rMS-RPBEl gives orthorhombic FeBi3O7 (No. 20) (remark: not the ground state) a density of states within about 0.4 eV of the Fermi energy of 0.274 states/eV per atom, an electron spin polarization in an energy window around EF of 5.00 % and a maximum local spin moment of 2.140 μB.
vdW-DF-cx predicts that hexagonal Sc3As2Se (No. 194) (+3% uniaxial strain along [0001], other dimensions held) has a density of states within about 0.4 eV of the Fermi energy of 0.350 states/eV per atom.
HSE06 hybrid DFT predicts that trigonal KMnVF6 (No. 149) (-1% biaxial strain in the (0001) plane) has a maximum local spin moment of 4.648 μB, an E_strained − E_unstrained of 1.111 meV atom⁻¹ and an avg. in-plane stress (+ = tension) of -0.977 GPa.
DFT (PBEsol) gives monoclinic ordered Sn0.25Si0.75Se2 (No. 5) a cell volume per atom of 26.9 A^3/atom.
HSE06+D3(BJ) predicts that trigonal Mg2In2Se3Te2 (No. 164) (on the lattice of Mg2In2S3Te2) has a computed band gap of 1.71 eV.
r2SCAN meta-GGA gives tetragonal BaLaMn2S5 (No. 123) (+1.5% biaxial strain in the (001) plane, other dimensions held) a density of states within about 0.2 eV of the Fermi energy of 0.148 states/eV per atom, an electron spin polarization in an energy window around EF of 97.15 % and a maximum local spin moment of 3.978 μB.
mBEEF predicts that monoclinic Tl2AsGeH (No. 11) has a density of states within about 0.2 eV of the Fermi energy of 0.182 states/eV per atom.
MACE-MPA-0 (machine-learned potential) predicts that tetragonal BeHgSi2As4 (No. 82) (remark: without LO-TO splitting) has a highest Γ-point phonon frequency of 450 cm⁻¹.
SCAN predicts that rhombohedral RbTaBr6 (No. 166) (on the lattice of RbTaCl6) has a hole effective mass mh* harmonically averaged over directions of 1.186 m0.
r2SCAN meta-GGA predicts that tetragonal WNi5Al4 (No. 123) has a cell volume per atom of 12.0 A^3/atom.
In experiments on Ge (Fd-3m), the volume is 22.64 Å³/atom (298 K, diffraction). MACE-MPA-0 (machine-learned potential) predicts that cubic Ge (No. 223) has a cell volume per atom of 19.9 A^3/atom.
CHGNet 0.3.0 (machine-learned potential) predicts that tetragonal Ca6Mg2CN (No. 123) has a cell volume per atom of 25.8 A^3/atom.
SOGGA predicts that cubic Zn3CdIr4Rh4Al4 (No. 215) (remark: doubtful) has a density of states within about 0.4 eV of the Fermi energy of 0.336 states/eV per atom.
HSE06 hybrid DFT gives YAlN2 (C2/m) a computed band gap of 2.12 eV.
r²SCAN+rVV10 predicts that rhombohedral Cd3Zn2Se4Te (No. 160) has a computed band gap of 0.27 eV.
PBEsol+DMFT gives tetragonal La3V2O7 (No. 139) (remark: not the ground state) a maximum PM-phase persistent d-shell moment of 2.214 μB and a largest equal-time local magnetic moment of any d shell of 2.472 μB.